rigid-ion Morse (force field) predicts that Ba1 O6 Sr1 Zr2 [Amm2] (remark: doubtful) has a minimum optical phonon frequency ω_min at the Γ point (imaginary modes negative) of 75.82 cm-1.
DFT (PBEsol) gives O4 Pa1 Y1 [I41/amd] (biaxially strained by +1.5% in the (001) plane) a hole effective mass mh* harmonically averaged over directions of 1.098 m_0, an E(ε) − E(0) of 7.629 meV per atom and an average in-plane stress (tensile positive) of 6.335 GPa.
rSCAN gives As2 Ga6 P3 Sb1 [P3m1] a formation energy per atom of -0.40 eV per atom.
DFT (PBE) gives S1 Sn2 Te1 [P4/mmm] a volume per atom of 29.2 Å^3/atom.
DFT (PBEsol) gives Ni2 O4 Zn1 [Fd-3m] (spin-restricted) (remark: doubtful) a DOS near EF (about ±0.4 eV) of 0.831 states/eV per atom.
DFT (PBE) gives Ag1 Co1 Ni1 Ti1 [P4mm] a formation energy per atom of -0.14 eV per atom.
Experimentally, unstrained InGaP2 (alloy, F-43m) has a highest zone-centre phonon of 372 cm⁻¹ (infrared transmission). GFN1-xTB (tight binding) gives CuPt-ordered InGaP2 [R3m] (+2% biaxial strain in the (0001) plane) (remark: without LO-TO splitting) an ω_max(Γ) of 334 cm-1.
DFT (PBEsol) gives In1 Mn1 Ni1 Pt1 [F-43m] a DOS near EF (about ±0.2 eV) of 0.590 states/eV per atom, an average vF of 5.407 10⁵ m/s, a spin polarisation near the Fermi level of -28.62 % and a highest spin magnetic moment among all atomic sites of 3.560 μB.